Task: estimate the MACE-MPA-0 (machine-learned potential) result for Al6PAs3Sb2 in P3m1.
Answer: elastic constant C44 43.57 GPa

Task: estimate the PET-OMat-S (machine-learned potential) result for intermetallic HfMn6Ga6 in P6/mmm, #191.
Answer: elastic constant C44 63.51 GPa, Poisson's ratio (Hill average) 0.254, longitudinal speed of sound in a polycrystal 4.828 km/s, transverse speed of sound in a polycrystal 2.773 km/s and elastic Debye temperature 378.7 K

Task: estimate the PET-OMAD-S (machine-learned potential) result for Ti2WCN2 in P3m1, #156.
Answer: elastic constant C44 177.8 GPa, Poisson's ratio (Hill average) 0.277, longitudinal speed of sound in a polycrystal 7.134 km/s, transverse speed of sound in a polycrystal 3.965 km/s and elastic Debye temperature 616.9 K

Task: estimate the PET-MAD-S 1.6 (machine-learned potential) result for Mo2Ru2CP3 in P3m1, #156.
Answer: elastic constant C44 157.7 GPa, Poisson's ratio (Hill average) 0.289, longitudinal speed of sound in a polycrystal 6.885 km/s, transverse speed of sound in a polycrystal 3.748 km/s and elastic Debye temperature 527.8 K

Q: What does PBEsol give for yttrium scandium indium nitride (Y2Sc4InN7) in I4mm, #107?
A: The elastic constant C44 is 133.0 GPa, the Poisson's ratio (Hill average) is 0.220, the longitudinal speed of sound in a polycrystal is 8.059 km/s, the transverse speed of sound in a polycrystal is 4.830 km/s and the elastic Debye temperature is 687.9 K.

Task: estimate the SevenNet-l3i5+D3(BJ) (machine-learned potential) result for ordered InSe0.5S0.5 in R3m, #160.
Answer: elastic constant C44 8.03 GPa and Poisson's ratio (Hill average) 0.328

Q: What does PBE give for B2 AlRu in Pm-3m?
A: The elastic constant C44 is 125.1 GPa, the Poisson's ratio (Hill average) is 0.276, the longitudinal speed of sound in a polycrystal is 6.664 km/s, the transverse speed of sound in a polycrystal is 3.708 km/s and the elastic Debye temperature is 515.6 K.
In the lab, AlRu (Pm-3m) shows a Poisson's ratio of 0.28 (polycrystal, experimental column of Table 8).

Q: What does PET-OMAD-S (machine-learned potential) give for ordered Al0.5Ga0.5Bi in P4/mmm, #123?
A: The elastic constant C44 is 13.62 GPa, the Poisson's ratio (Hill average) is 0.400, the longitudinal speed of sound in a polycrystal is 2.707 km/s, the transverse speed of sound in a polycrystal is 1.103 km/s and the elastic Debye temperature is 127.4 K.

Q: What does PBEsol give for indium aluminum gallium arsenide (In3AlGa2As6) in P31m, #157?
A: The elastic constant C44 is 25.92 GPa, the Poisson's ratio (Hill average) is 0.281, the Vickers hardness (empirical estimate) is 4.712 GPa, the longitudinal speed of sound in a polycrystal is 4.421 km/s, the transverse speed of sound in a polycrystal is 2.442 km/s and the elastic Debye temperature is 275.6 K.

Q: What does PBEsol give for PtCoSi in F-43m?
A: The elastic constant C44 is 60.69 GPa, the Poisson's ratio (Hill average) is 0.340, the longitudinal speed of sound in a polycrystal is 5.316 km/s, the transverse speed of sound in a polycrystal is 2.616 km/s and the elastic Debye temperature is 367.3 K.

Q: What does PET-OMat-S (machine-learned potential) give for samarium gold silver antimonide (Sm2AuAgSb4) in P-4m2, #115 (remark: not the ground state)?
A: The elastic constant C44 is 33.35 GPa.

Task: estimate the PET-OMat-S (machine-learned potential) result for lithium magnesium lead germanide (Li2MgPbGe2) in R3m, #160.
Answer: elastic constant C44 18.93 GPa

Q: What does MACE-MPA-0 (machine-learned potential) give for ordered Sn0.5Si0.5C in P3m1, #156?
A: The elastic constant C44 is 12.13 GPa, the Poisson's ratio (Hill average) is 0.434, the longitudinal speed of sound in a polycrystal is 5.249 km/s, the transverse speed of sound in a polycrystal is 1.793 km/s and the elastic Debye temperature is 250.7 K.

Q: What does MACE-MPA-0 (machine-learned potential) give for Al5NP4 in R3m, #160?
A: The elastic constant C44 is 38.32 GPa, the Poisson's ratio (Hill average) is 0.327, the Vickers hardness (empirical estimate) is 5.995 GPa, the longitudinal speed of sound in a polycrystal is 7.967 km/s, the transverse speed of sound in a polycrystal is 4.043 km/s and the elastic Debye temperature is 508.7 K.

Task: estimate the EAM (force field) result for intermetallic TiTaW2Mo4 in P4/mmm, #123.
Answer: elastic constant C44 113.7 GPa

Q: What does EAM (force field) give for intermetallic Pd2CoNi in P-6m2, #187?
A: The elastic constant C44 is 38.69 GPa, the Poisson's ratio (Hill average) is 0.361, the longitudinal speed of sound in a polycrystal is 4.711 km/s, the transverse speed of sound in a polycrystal is 2.195 km/s and the elastic Debye temperature is 311.1 K.